Calculated properties

* monoclinic potassium hexabromotellurate(IV) (space group P21/c): a learned potential, at 300 K with vibrations, on a structure that the potential relaxed and DFT didn't V(300 K) from an ML potential including phonons 33.59 Å3/atom [measured: volume 33.61 Å³/atom (diffraction)]
* CuAlSnS4 (space group Imma): a learned potential, at 300 K with vibrations, on a structure that the potential relaxed and DFT didn't V(300 K) from an ML potential including phonons 18.85 Å3/atom
* GaAl2N3 (space group Cmc21): a learned potential, at 300 K with vibrations, on a structure that the potential relaxed and DFT didn't V(300 K) from an ML potential including phonons 10.77 Å3/atom
* TaMoB2 (space group Amm2): a learned potential, at 300 K with vibrations, on a structure that the potential relaxed and DFT didn't V(300 K) from an ML potential including phonons 10.77 Å3/atom
* aluminium antimonide (space group F-43m): a learned potential, at 300 K with vibrations, on a structure that the potential relaxed and DFT didn't V(300 K) from an ML potential including phonons 28.94 Å3/atom [measured: volume 28.86 Å³/atom (diffraction)]
* cobaltous arsenate (space group P21/c): a learned potential, at 300 K with vibrations, on a structure that the potential relaxed and DFT didn't V(300 K) from an ML potential including phonons 11.17 Å3/atom
* Ti3IrO (space group Cmcm): a learned potential, at 300 K with vibrations, on a structure that the potential relaxed and DFT didn't V(300 K) from an ML potential including phonons 13.47 Å3/atom
* chalcopyrite-type zinc germanium diphosphide: a learned potential, at 300 K with vibrations, on a structure that the potential relaxed and DFT didn't V(300 K) from an ML potential including phonons 20.01 Å3/atom [measured: volume 20.05 Å³/atom (diffraction)]
* Ag2Al2Te3S (space group C2): a learned potential, at 300 K with vibrations, on a structure that the potential relaxed and DFT didn't V(300 K) from an ML potential including phonons 27.47 Å3/atom
* CuZn2GaTe4 (space group I-42m): a learned potential, at 300 K with vibrations, on a structure that the potential relaxed and DFT didn't V(300 K) from an ML potential including phonons 27.73 Å3/atom
* CuAlTeS (space group Cc): a learned potential, at 300 K with vibrations, on a structure that the potential relaxed and DFT didn't V(300 K) from an ML potential including phonons 22.48 Å3/atom
* Hf4CN3 (space group R-3m): a learned potential, at 300 K with vibrations, on a structure that the potential relaxed and DFT didn't V(300 K) from an ML potential including phonons 11.88 Å3/atom
* Y2TeS (space group R3m): a learned potential, at 300 K with vibrations, on a structure that the potential relaxed and DFT didn't V(300 K) from an ML potential including phonons 24.45 Å3/atom
* ZnCr2O4 (space group Fd-3m): a learned potential, at 300 K with vibrations, on a structure that the potential relaxed and DFT didn't V(300 K) from an ML potential including phonons 10.33 Å3/atom [measured: volume 10.32 Å³/atom (298 K, diffraction)]
* V4GaSnC2 (space group P-6m2): a learned potential, at 300 K with vibrations, on a structure that the potential relaxed and DFT didn't V(300 K) from an ML potential including phonons 12.69 Å3/atom